Benchmark for CeCu2Zn3 (P6/mmm)

Volume: expt.: 16.45 Å³/atom (diffraction) | calculated: DFT-r2SCAN 16.38 Å³/atom